Benchmark for demicheleite-(Cl) (BiSCl)

### Formation energy
| source | value | notes |
|---|---|---|
| MS2 | -0.697 eV/atom | calculated |
| DFT (PBEsol) | -0.703 eV/atom | calculated |
| DFT-LDA | -0.991 eV/atom | calculated |
| PBE+D3 | -0.763 eV/atom | calculated |
| optB86b-vdW | -0.787 eV/atom | calculated |
| r²SCAN+D3 | -0.823 eV/atom | calculated |
| SCAN | -0.677 eV/atom | calculated |
| DFT (r2SCAN) | -0.783 eV/atom | calculated |
| vdW-DF2 | -0.795 eV/atom | calculated |
| hybrid DFT (HSE06) | -0.669 eV/atom | calculated |
| LAK | -0.815 eV/atom | calculated |
| r²SCAN0 | -0.75 eV/atom | calculated |
| SevenNet-0+D3(BJ) (machine-learned potential) | -0.828 eV/atom | calculated |
| rVV10 | -0.785 eV/atom | calculated |
| expt. | -207.5 kJ/mol, or -0.7169 eV/atom | formation enthalpy, powder, 298 K, decomposition pressure measurements |
| expt. | -208 kJ/mol, or -0.717 eV per atom | formation enthalpy, give or take 0.023, at 298 K, from decomposition pressures |

### Density
| source | value | notes |
|---|---|---|
| r²SCAN+D4 | 5.87 g/cm³ | calculated |
| optB86b-vdW | 5.96 g/cm³ | calculated |
| PBE+D3(BJ) | 6.055 g/cm³ | calculated |
| rev-vdW-DF2 | 5.92 g/cm³ | calculated |
| r²SCAN+rVV10 | 5.95 g/cm³ | calculated |
| HSEsol | 5.92 g/cm³ | calculated |
| r²SCAN+D3 | 5.93 g/cm³ | calculated |
| optB88-vdW | 5.84 g/cm³ | calculated |
| r²SCAN+D3(BJ) | 5.944 g/cm³ | calculated |
| HSE06+D3 | 6.26 g/cm³ | calculated |
| vdW-DF3-opt2 | 6 g/cm³ | calculated |
| expt. | 6.04 g/cm³ | 298 K, X-ray |

### Volume
| source | value | notes |
|---|---|---|
| PET-OMat-S+D3(BJ) (machine-learned potential) | 25.28 Å³/atom | calculated |
| r²SCANh | 27.16 Å³/atom | calculated |
| SevenNet-l3i5+D3(BJ) (machine-learned potential) | 25.39 Å³/atom | calculated |
| PBE+D3 | 25.31 Å³/atom | calculated |
| DFT-LDA | 24.06 Å³/atom | calculated |
| DFT (r2SCAN) | 27.09 Å³/atom | calculated |
| hybrid DFT (HSE06) | 28.3 Å³/atom | calculated |
| r²SCAN+D4 | 26.08 Å³/atom | calculated |
| MS2 | 27.09 Å³/atom | calculated |
| rev-vdW-DF2 | 25.83 Å³/atom | calculated |
| HSEsol | 25.84 Å³/atom | calculated |
| LAK | 27.98 Å³/atom | calculated |
| vdW-DF-cx | 25.22 Å³/atom | calculated |
| DFT (PBEsol) | 25.48 Å³/atom | calculated |
| expt. | 25.79 Å³/atom | diffraction |
| expt. | 25.33 Å³/atom | diffraction |

### Band gap
| source | value | notes |
|---|---|---|
| PBEsol with ACBN0's U's, on the r²SCAN+rVV10 structure | 1.99 eV | calculated |
| DFT-LDA | 1.64 eV | calculated |
| DFT (PBEsol) | 1.74 eV | calculated |
| r²SCANh, on the r²SCAN+rVV10 structure | 2.66 eV | calculated |
| HLE17, on the r²SCAN+rVV10 structure | 2.42 eV | calculated |
| PBE+D3(BJ) | 1.79 eV | calculated |
| PBEsol+D3(BJ) | 1.70 eV | calculated |
| AM05 | 1.78 eV | calculated |
| GW (G0W0@r²SCAN) | 2.83 eV | calculated |
| mBJ, on the r²SCAN+rVV10 structure | 2.55 eV | calculated |
| DFT (r2SCAN) | 2.23 eV | calculated |
| LDA (VWN) | 1.70 eV | calculated |
| DD-r²SCANH with spin-orbit coupling | 2.21 eV | calculated |
| DFT (PBE) | 1.77 eV | calculated |
| expt. | 1.89 eV | SbSI type |
| expt. | 1.9 eV | powder |